DFT results

Q: What does r2SCAN+rVV10 give for C8 Hf9 Pb2 in R-3m, No. 166?
A: The formation energy is -0.96 eV/atom.

Task: estimate the r²SCAN result for CsAuF6 in P3m1.
Answer: calculated least direct gap 2.99 eV

Task: estimate the r²SCAN result for the (110) facet of Al1 Ga2 Zr1 in I-4m2, No. 119.
Answer: surface energy 1.68 J/m2

Q: What does r²SCAN give for As1 Bi1 O4 in I41/amd, No. 141?
A: The electronic permittivity by r2SCAN is 4.41.

Task: estimate the r2SCAN+U result for Ba2 Co1 Ni1 O6 in C2/m, No. 12.
Answer: magnetic moment 0.00 μB/atom

Task: estimate the r²SCAN result for Ca3 H2 O4 in R-3m, No. 166.
Answer: formation energy -2.54 eV/atom

Task: estimate the r2SCAN+rVV10 result for Cu3 K3 Nb2 Se8 in C2/c, No. 15.
Answer: density 4.36 g/cm³, energy above competing phases -2 meV/atom and cohesive energy 4.11 eV/atom

Q: What does r²SCAN give for Ac2Ru2Al in Cmce?
A: The volume is 23.7 Å³/atom.

Q: What does r²SCAN give for Al2 K1 O6 Sb1 in C2/m, No. 12?
A: The formation energy is -2.49 eV/atom.

Task: estimate the GGA-PBE result for the (10-12) facet of Os2 Zr1 in P63/mmc, No. 194.
Answer: surface energy 2.57 J/m2

Q: What does r2SCAN+rVV10 give for fergusonite LaNbO4 in C2/c?
A: The volume is 13.8 Å³/atom.
When it is measured, the volume is 13.95 Å³/atom (diffraction).

Q: What does a calculation of Ce³⁺'s light (PBEsol ΔSCF and a learned potential's force constants) give for Br2 Sr1 in Pnma, No. 62?
A: The width of each of Ce³⁺'s two emission bands at 300 K is 230 meV.

Q: What does r2SCAN+rVV10 give for 2H-PbI2 in P-3m1, No. 164?
A: The density is 6.03 g/cm³, the energy above competing phases is -732 meV/atom and the cohesive energy is 2.74 eV/atom.
Experiment gives it a density of 6.16 g/cm³ (specific gravity) and a cohesive energy of 1.97 eV per atom.

Task: estimate the r2SCAN+rVV10 result for marcasite-type RuSb2 in Pnnm.
Answer: volume 21.3 Å³/atom
Experiment gives RuSb2 (Pnnm) a volume of 21.05 Å³/atom (diffraction).

Task: estimate the r2SCAN+rVV10 result for F6 Hf1 Zn1 in R-3, No. 148.
Answer: formation energy -3.53 eV/atom

Task: estimate the r2SCAN+rVV10 result for LaLuSe3 in Cmcm.
Answer: formation energy -2.25 eV/atom

Q: What does r2SCAN+rVV10 give for B2 Cs1 Rh2 in I4/mmm, No. 139?
A: The volume is 20.0 Å³/atom.

Q: What does r²SCAN give for Ba2 Br1 H3 in P-3m1, No. 164?
A: The volume is 21.9 Å³/atom.
When it is measured, the volume is 21.56 Å³/atom (diffraction).

Task: estimate the r2SCAN+D4 result for cubic YOF in F-43m, No. 216.
Answer: magnetic moment 0.00 μB/atom

Q: What does HSE give for O6 Pb1 Sn1 Ti2 in R-3, No. 148?
A: The calculated least direct gap is 2.49 eV.

Q: What does r²SCAN give for Al1 F4 Li1 in P21/c, No. 14?
A: The magnetic moment is 0.00 μB/atom.

Task: estimate the r²SCAN result for In1 Pt1 Th1 in P-62m, No. 189.
Answer: volume 23.3 Å³/atom

Task: estimate the r2SCAN+D4 result for I1 N1 Th1 in P4/nmm, No. 129.
Answer: exfoliation energy 13.2 meV/Å²

Task: estimate the HSE result for Ge1 Pb1 S2 in P21/m, No. 11.
Answer: calculated least direct gap 1.20 eV

Q: What does HSE give for O5 S1 Zr1 in C2/c, No. 15?
A: The calculated band gap is 5.17 eV.

Q: What does r2SCAN+rVV10 give for Cd2 Cl6 Hg1 in R-3m, No. 166?
A: The volume is 24.9 Å³/atom.

Task: estimate the optB86b-vdW result for beta-GaS.
Answer: volume 21.9 Å³/atom
In the lab, it shows a volume of 21.57 Å³/atom (diffraction).

Task: estimate the r2SCAN+rVV10 result for the (130) facet of Ba1 Ge1 H1 in Cmcm, No. 63.
Answer: surface energy 0.50 J/m2

Q: What does r2SCAN+rVV10 give for Al1 F1 O4 Sr3 in I4/mcm, No. 140?
A: The magnetic moment is 0.00 μB/atom.

Task: estimate the VASP (PBEsol) result for Ge with 50% Si, doped with 10^17.1 cm⁻³ Ga, grown at 475 °C (remark: an upper limit).
Answer: log10 of the compensating charge per cm³ 12

Task: estimate the r2SCAN+rVV10 result for Br1 Cl6 Pb2 Tl1 in P21/m, No. 11.
Answer: volume 28.7 Å³/atom

Q: What does r2SCAN+rVV10 give for Mo2 S6 W1 in Cmcm, No. 63?
A: The magnetic moment is 0.00 μB/atom.